Simulation summary

Formula  Symmetry  Case  Method  Remark  Result  lab value
BiTi$_2$  I4/mmm, tetragonal  -  PET-OMat-S (machine-learned potential)  -  volume per atom 20.7 Å³/atom  -
YSc2InC  P4/mmm  -  WC  -  electronic density of states near the Fermi level (within about 0.2 eV) 0.211 states/eV per atom  -
MnS$_4$Zr$_2$  Fd-3m, cubic  ferromagnetic  HSE06  -  electronic density of states near the Fermi level (within about 0.4 eV) 0.372 states/eV per atom; spin polarization near the Fermi level -7.68 %; largest single-site spin moment (m$_{max}$) 4.277 μB  -
FeIrNiV  Pmmm, orthorhombic  -  HLE17  doubtful  net spin moment 0.32 Bohr magnetons per atom  -
AlF$_6$Rb$_3$  I4/mmm, tetragonal  -  TASK  -  calculated bandgap energy 9.36 eV  -
Al$_3$CoCu$_8$Ti$_4$  P4/mmm, tetragonal  under biaxial strain of +1.6% in the (001) plane, other dimensions fixed  HSE06  -  calculated bandgap energy 0.00 eV  -
Al$_4$CoNi$_4$Ru$_2$  P3m1, trigonal  -  HSE06  -  electronic density of states near the Fermi level (within about 0.4 eV) 0.280 states/eV per atom; spin polarization near the Fermi level -10.95 %; largest single-site spin moment (m$_{max}$) 1.674 μB  -
CsGeSbI6  P-31m  -  r2SCAN  -  volume per atom 47.2 Å³/atom  -
F$_6$HfLiRb  P312, trigonal  in the unit cell of RbLiTiF$_6$  r2SCAN  -  calculated bandgap energy 8.46 eV  -
Nb$_2$PtSe$_6$  C2/m, monoclinic  -  r²SCAN+D3(BJ)  -  shortest Se–X distance (X in the first shell) 2.449 Å; maximum first-shell Se–neighbour separation r$_{max}$ 2.740 Å  -
GeSbScSe$_4$  R3m, rhombohedral  under biaxial strain of +1.6% in the (0001) plane, other dimensions fixed  SCAN  -  calculated direct band gap 0.342 eV  -
BaLi$_2$O$_4$Si  I-42m, tetragonal  under biaxial strain of -2% in the (100) plane  PET-OMat-S (machine-learned potential)  -  strain-induced change in total energy 3.636 meV atom⁻¹; avg. in-plane stress (+ = tension) -2.456 GPa  -
ordered Sc$_{0.25}$In$_{0.25}$Al$_{0.5}$N  P3m1, trigonal  -2% [0001] uniaxial strain  PBEsol  without LO-TO splitting  maximum zone-center phonon frequency (no LO-TO splitting) 789 cm-1  -
C$_3$H$_6$N$_{10}$O$_3$  P1, triclinic  at 6 GPa  rVV10  -  calculated bandgap energy 1.00 eV  -
defect chalcopyrite HgIn$_2$Se$_4$  -  -  PBEsol+D3  -  hole eff. mass (directional harmonic avg.) 0.132 m_0  -
Ga$_8$HfMn$_3$  P3m1, trigonal  at 6 GPa  rSCAN  -  R at 589 nm 63.17 %; refractive index at a wavelength of 589 nm 3.602; imaginary refractive index (589 nm) 4.235; refractive index at a wavelength of 193 nm 0.991; imaginary refractive index (193 nm) 2.766  -
hcp Ru  P63/mmc  +1.5% uniaxial strain along [11-20]  OFR2  -  volume per atom 13.5 Å³/atom  unstrained Ru (P63/mmc): volume = 13.57 Å³/atom (diffraction)
Cu$_2$GaSc$_2$  P4/mbm, tetragonal  +1.2% [110] uniaxial strain  r2SCAN  -  lattice parameter a 6.934 Å; c lattice constant 3.518 Å; density ρ 5.630 g/cm3; ⟨d$_{NN}$⟩ 2.587 Å; shortest Ga–X distance (X in the first shell) 2.728 Å; maximum first-shell Ga–neighbour separation r$_{max}$ 2.751 Å  -
Ag$_2$Au$_4$In$_3$  C2/m, monoclinic  -  HSE06  -  volume per atom 19.6 Å³/atom  -
AsCaZn  C2/m, monoclinic  -  OFR2  -  volume per atom 22.1 Å³/atom  -
Al$_3$CuTi$_2$W$_{10}$  Fmm2, orthorhombic  under biaxial strain of +1.5% in the (001) plane  CHGNet 0.3.0 (machine-learned potential)  -  volume per atom 16.0 Å³/atom  -
CdCl$_6$Ge  R-3, rhombohedral  -  PBEsol  doubtful  hole eff. mass (directional harmonic avg.) 1.800 m_0  -
La2Ru2Al2C  C2/m  -  PBEsol  -  lattice parameter a 11.11 Å; cell length b 4.296 Å; c lattice constant 7.443 Å; density ρ 6.651 g/cm3; ⟨d$_{NN}$⟩ 2.306 Å; lattice parameter β (conventional cell) 129.9 °  -
ordered In$_{0.25}$Ga$_{0.75}$As$_{0.25}$Sb$_{0.75}$  P3m1, trigonal  in the unit cell of InGa$_3$PSb$_3$  LDA  -  electronic density of states near the Fermi level (within about 0.2 eV) 0.069 states/eV per atom  -
Mn2IrCo2AuAl2  Imma  -  SevenNet-l3i5 (machine-learned potential)  doubtful: it relaxed to a cell whose proportions differ from the given one's by over 8%  B$_0$ 180 GPa  -
S$_2$Se  P-3m1, trigonal  -  HSE06+D3(BJ)  doubtful: it includes the strain energy of another functional's geometry  ΔE relative to R-3m -5.09 meV atom⁻¹  -
ordered In$_{0.5}$Al$_{0.5}$S  C2/m, monoclinic  -  LDA  doubtful: it includes the strain energy of another functional's geometry  ΔE relative to I4/mcm 73.37 meV atom⁻¹  -
F$_{12}$MnSnTl$_4$  R-3m, rhombohedral  -  PBEsol+U  -  largest single-site spin moment (m$_{max}$) 2.967 μB  -
Fe$_4$NiPt$_4$  I4/mmm, tetragonal  at 16 GPa  r2SCAN  -  electronic density of states near the Fermi level (within about 0.2 eV) 0.844 states/eV per atom; spin polarization near the Fermi level -60.62 %; largest single-site spin moment (m$_{max}$) 3.016 μB  -
Gd$_3$OTi  P-4m2, tetragonal  in the unit cell of Gd$_3$ZrO  MACE-MPA-0 (machine-learned potential)  -  Voigt–Reuss–Hill shear modulus 33.50 GPa; modulus of elasticity (Hill average) 85.35 GPa; Voigt-Reuss-Hill Poisson ratio ν$_{VRH}$ 0.274; longitudinal wave speed c$_L$ in a polycrystal 3.753 km s⁻¹; transverse acoustic velocity v$_T$ in polycrystalline form 2.095 km s⁻¹; Debye temperature from elastic wave velocities 243.1 K  -
CGe$_3$Hf$_2$Si$_2$  Cmm2, orthorhombic  -  PBEsol  -  ΔE$_f$ 0.13 eV atom⁻¹  -
Sc3FeS6  R-3  spins alternating (0001) planes  PBEsol  -  electronic density of states near the Fermi level (within about 0.4 eV) 0.400 states/eV per atom; spin polarization near the Fermi level -4.37 %; largest single-site spin moment (m$_{max}$) 1.151 μB; E − E$_{FM}$ (reference started ferromagnetic) 22.89 meV per Fe atom  -